DFT results

revTPSS run on Zr5NbAu2 in P-4m2 (remark: doubtful: it includes the strain energy of another functional's geometry) finished: energy of formation = -0.3 eV per atom
rSCAN run on B3 BeS, point defect Sn_S, on 1 of 16 sublattice sites finished: net spin moment of the cell = 2 μB, largest spin moment on one atom = 0.603 μB
LDA run on MgMoFe4 in F-43m (remark: doubtful) finished: density of states within about 0.4 eV of the Fermi level = 1.158 states/eV per atom, spin polarisation near the Fermi level = -7.20 %, largest spin moment on one atom = 1.609 μB
GGA-PBEsol run on Ti2Nb3N5 in I4/mmm, (110) surface, 4.3 Å film finished: work function = 3.1 eV
HSE run on Y2Au2Pb, (100)-oriented film, film thickness ~8 Å finished: calculated band gap = 0.0 eV
r²SCAN+D3(BJ) run on In2Te4S in C2/m finished: mean electron mass = 0.19 electron masses
HISS run on ZnMoO4, nanosheet finished: ionization potential = 9.5 eV
r²SCAN run on Au3Ag5 in I-4m2, (100) surface, 4.1 Å film finished: work function = 4.7 eV
GGA-PBEsol run on LaZn4 in Cmcm finished: volume = 19 Å³ per atom [measured: volume = 20.01 Å³/atom (296 K, diffraction)]
HSE run on V9Ir(1 0 0) slab in C2/m, 18.0-Å-thick slab finished: density of states within about 0.2 eV of the Fermi level = 0.840 states/eV per atom
PBE0 run on Sn3GeSe4 in Cmc21 finished: calculated band gap = 2.0 eV
r²SCAN+D3(BJ) run on OsHBr6 in C2/m finished: energy of formation = -0.4 eV per atom
WC run on Ba2PtPdGa6(11-20) slab in R-3m, 9.8-Å-thick slab (remark: doubtful: the cells may differ in a second way, such as a distortion that only some of them made, so their differences needn't come from the stated change) finished: work function = 3.6 eV
r²SCAN-L run on PtTe in R-3m, Mo substituting for Pt, 1 in 14 finished: density of states within about 0.4 eV of the Fermi level = 0.483 states/eV per atom
WC run on Ag9Al2Sn in P4/mmm, neutral Ag vacancy (site 3 of 4), 24-atom cell, from the pure elements (remark: doubtful: it includes the strain energy of another functional's geometry) finished: defect formation energy = 1.1 eV
HSE run on V2TiMoO8 in Immm, point defect N_O (next to 1 Mo, 1 Ti and 1 V), on 1 of 24 sublattice sites finished: density of states within about 0.4 eV of the Fermi level = 0.073 states/eV per atom, spin polarisation near the Fermi level = 99.90 %, net spin moment of the cell = 11 μB, largest spin moment on one atom = 1.503 μB
PET-OMAD-S (machine-learned potential) run on Hf3Ta2NbC6 in P-1, neutral point defect Va_Hf (site 1 of 2), 24-site supercell, all Δμ = 0 relative to the elemental phases finished: defect formation energy = 7.0 eV
r²SCAN+rVV10 run on SrScCuTe3 in Cmcm, (110) surface, 12.1 Å film finished: calculated band gap = 0.9 eV
PBEsol+DMFT run on NiAu2, (001)-oriented film, ≈13 Å thick, Au → Cu substitution at the outermost Au sites finished: largest lasting moment of a d shell in the paramagnet = 0.464 μB, largest instantaneous moment of a d shell = 1.017 μB, mass enhancement of the quasiparticles = 2.376
LDA run on Y2AgSe in Cmcm, (001) surface, 8.3 Å film (remark: doubtful: it includes the strain energy of another functional's geometry) finished: surface energy = 1.4 J/m²
HSEsol run on CaRuCoSi2(1 0 0) slab in I-4m2, 12.0-Å-thick slab finished: calculated band gap = 0.0 eV
N12 run on ZrRhPdNi in Pmmm, Fe substituting for Rh, 1 in 8 finished: density of states within about 0.4 eV of the Fermi level = 0.779 states/eV per atom, spin polarisation near the Fermi level = -16.63 %, largest spin moment on one atom = 2.347 μB
r²SCAN run on Ti2Pt9Ge in P4/mmm, neutral point defect Va_Pt (site 1 of 4), 24-site supercell, all Δμ = 0 relative to the elemental phases finished: defect formation energy = 0.7 eV
GGA-PBEsol run on zinc-blende HgSe, point defect Co_Hg, Co doping level: 3.7% (remark: doubtful: the moment doesn't fit the electron count, so bands are partly filled on this k-mesh) finished: net spin moment of the cell = 2.75 μB, largest spin moment on one atom = 2.038 μB